With PBE0@PBE, we obtain for silver tantalum niobium oxide (Ag2TaNbO6) [#146] (on the lattice of Na2TaNbO6) a calculated direct band gap of 4.616 eV.
Calculations on hafnium tin sulfide (HfSn3S8) [#115] (at 3 GPa) with HSE03 yield a calculated direct band gap of 0.167 eV.
With PBE0@PBE, we obtain for indium aluminum oxide (InAlO3) [#194] a calculated direct band gap of 5.045 eV.
Calculations on magnesium cadmium zinc oxide (Mg3CdZn4O8) [#6] (+2% uniaxial strain along [001]) with PBEsol yield a calculated direct band gap of 0.825 eV.
Calculations on sinoite (Si2N2O) (+2.4% biaxial strain in the (001) plane) with PBEsol yield a calculated direct band gap of 4.602 eV.
With WC, we obtain for alpha-GeSe a calculated direct band gap of 0.834 eV. In experiments on GeSe (Pnma), the smallest direct gap is 1.21 eV (orthorhombic layered, 300 K, photoreflectance).
Calculations on wurtzite BeO [#186] (+2.4% biaxial strain in the (10-10) plane) with revPBE+D3(BJ) yield a calculated direct band gap of 7.170 eV. When unstrained BeO (wurtzite, P63mc) is measured, the band gap is 10.6 eV.
Calculations on a 2D sheet of lead phosphide (PbP) with HSE06 yield a calculated direct band gap of 1.127 eV.
Calculations on barium strontium titanium oxide (Ba2SrTi3O9) [#38] with PBEsol yield a calculated direct band gap of 2.304 eV.
Calculations on Si3N4 [#220] (on the lattice of Ge3N4) with HSE06@PBE yield a calculated direct band gap of 4.000 eV. Experimentally, unstrained Si3N4 (cubic spinel, Fd-3m) has a band gap of 4.8 eV (powder, soft X-ray absorption and emission spectroscopy).
Calculations on ZrSSe [P2/m] with HSE06 yield a calculated direct band gap of 1.372 eV.
Calculations on PbSiC2 [P3m1] with HSE06@PBE yield a calculated direct band gap of 1.101 eV.
With PBE0@PBE, we obtain for WMoSe4 [P-6m2] a calculated direct band gap of 2.647 eV. Experiment gives WMoSe4 (alloy, P63/mmc) a smallest direct gap of 1.6 eV (80 K, reflectance).
With PBE+rVV10L, we obtain for rock-salt PbSe [#225] (+2% biaxial strain in the (001) plane, other dimensions held) a calculated direct band gap of 0.431 eV. In the lab, unstrained PbSe (rocksalt, Fm-3m) shows a smallest direct gap of 0.29 eV (300 K).
Calculations on cubic ZrO2 [#225] with PBE0@PBE yield a calculated direct band gap of 6.331 eV. Experimentally, ZrO2 (monoclinic, P21/c) has a smallest direct gap of 5.3 eV (electron energy loss spectroscopy).
Calculations on lithium niobate-type ZnGeO3 with LDA+U yield a calculated direct band gap of 1.982 eV.